{"formula": "hexagonal Bi₂Ti₂PoS₄", "sg": "P6̄m2, no. 187", "xc": "r2SCAN+D4", "volume [Å³ per atom]": 24.1}
{"formula": "tetragonal ReGaGe", "sg": "I4mm, no. 107", "xc": "r2SCAN", "volume [Å³ per atom]": 14.4}
{"formula": "Bi2Ti2S5", "sg": "P-3m1", "xc": "r2SCAN+D4", "volume [Å³ per atom]": 21.3}
{"formula": "monoclinic BaCl₃", "sg": "P2₁/m, no. 11", "xc": "r2SCAN", "volume [Å³ per atom]": 31.9}
{"formula": "orthorhombic Rb₂CuTaSe₄", "sg": "Fddd, no. 70", "xc": "r2SCAN+rVV10", "volume [Å³ per atom]": 30.3, "lab value": "volume 31.01 Å³/atom (diffraction)"}
{"formula": "orthorhombic Na₂HfSe₃", "sg": "Fddd, no. 70", "xc": "r2SCAN+rVV10", "volume [Å³ per atom]": 23.1}
{"formula": "natroaphthitalite (KNa₃(SO₄)₂)", "xc": "r2SCAN+rVV10", "volume [Å³ per atom]": 12.7}
{"formula": "hexagonal Ba₃PdGa₅", "sg": "P6̄2m, no. 189", "xc": "PBEsol", "volume [Å³ per atom]": 27.3}
{"formula": "tetragonal GeP", "xc": "PBEsol", "volume [Å³ per atom]": 17.5, "lab value": "GeP (C2/m): volume 20.75 Å³/atom (90 K, diffraction)"}
{"formula": "tetragonal Cs₂Cd₆As₅", "sg": "I4/mmm, no. 139", "xc": "r2SCAN", "volume [Å³ per atom]": 28.9}
{"formula": "monoclinic Y₃Si₃Cl₂", "sg": "C2/m, no. 12", "xc": "r2SCAN+rVV10", "volume [Å³ per atom]": 21.7}
{"formula": "orthorhombic Ba₂PdH₆", "sg": "Fmmm, no. 69", "xc": "r2SCAN", "volume [Å³ per atom]": 15.3}